* PtK2Br4 [P4/mmm]: HSE06 theoretical band-gap energy 2.81 eV
* SrTiN2 [P4/nmm]: HSE06 theoretical band-gap energy 1.96 eV; vs measured: band gap = 1.63 eV (polycrystal, optical absorption edge)
* SrMn2As2 [I4/mmm]: HSE06 theoretical band-gap energy 1.04 eV
* CdBe4Te5 [I-4m2]: HSEsol theoretical band-gap energy 2.34 eV